Simulation summary

compound & symmetry & system & functional & remark & result & experiment \\
\hline
GeO2 & C2/c & - & HSE06@PBE & - & computed energy band gap 5.48 eV & GeO2 (rutile, P42/mnm): band gap = 4.68 eV \\
Cu$_{6}$GaBi & Pmm2, No. 25 & - & PET-OMat-S (machine-learned potential) & - & wavenumber of the lowest-lying optical phonon at the Brillouin zone centre (negative if imaginary) 53.30 cm⁻¹ & - \\
WP & P$\bar{6}$m2, No. 187 & - & optB88-vdW & - & mean atomic volume 14.8 Å3/atom & WP (Pnma): volume = 14.39 Å³/atom (diffraction) \\
NaTl-type LiCd & - & - & DFT (LDA) & - & mean atomic volume 16.7 Å3/atom & - \\
YInAl$_{2}$O$_{6}$ & R32, No. 155 & - & DFT-PBEsol & - & formation energy -2.87 eV/atom & - \\
PtNi3SiGe3 & Pm & -2% biaxial strain in the (001) plane & DFT-PBEsol & - & distance from silicon to the furthest atom in its first coordination sphere 2.425 Å; ε$_{zz}$ (z normal to the (001) plane) 2.255 % & - \\
LaGaAl$_{2}$Sb$_{4}$ & Cm, No. 8 & - & DFT-PBE & - & mean atomic volume 31.2 Å3/atom & - \\
YSc$_{4}$GaN$_{6}$ & P4mm, No. 99 & - & HSE03 & - & computed energy band gap 0.80 eV & - \\
Na$_{2}$Si$_{2}$O$_{5}$ & P4/mmm, No. 123 & biaxial ε$_{∥}$ = +1%, (100) plane & DFT (LDA) & - & computed lowest direct bandgap 2.965 eV & - \\
Nb & - & - & PET-OMat-S (machine-learned potential) & - & mean atomic volume 18.3 Å3/atom & volume = 18.56 Å³/atom (diffraction) \\
InBNAs & R3m, No. 160 & - & DFT-PBEsol & - & second-order elastic constant C$_{33}$ 294.1 GPa; second-order elastic constant C$_{44}$ 44.36 GPa & - \\
NaNbO3 & R3m & - & DFT-PBEsol & doubtful & harmonic average of the effective mass of holes over crystal directions 1.654 mₑ & - \\
InN & - & uniaxial strain ∥ [0001]: -1% & PET-MAD-S 1.6 (machine-learned potential) & without LO-TO splitting & highest Γ-point phonon frequency 571 cm⁻¹ & InN (F-43m): highest zone-centre phonon = 457 cm⁻¹ (film, Raman scattering) \\
GaSe & - & isolated sheet, under an in-plane biaxial strain of -0.8% & MACE-MPA-0 (machine-learned potential) & without LO-TO splitting & highest Γ-point phonon frequency 284 cm⁻¹ & - \\
SiP & - & isolated sheet, under an in-plane biaxial strain of +1% & HSE06@PBE & - & computed energy band gap 2.45 eV & - \\
SnSi3C2Ge2 & Pm & - & DFT (r2SCAN) & - & average DOS within approximately ±0.2 eV of the Fermi level 0.235 states/eV per atom & - \\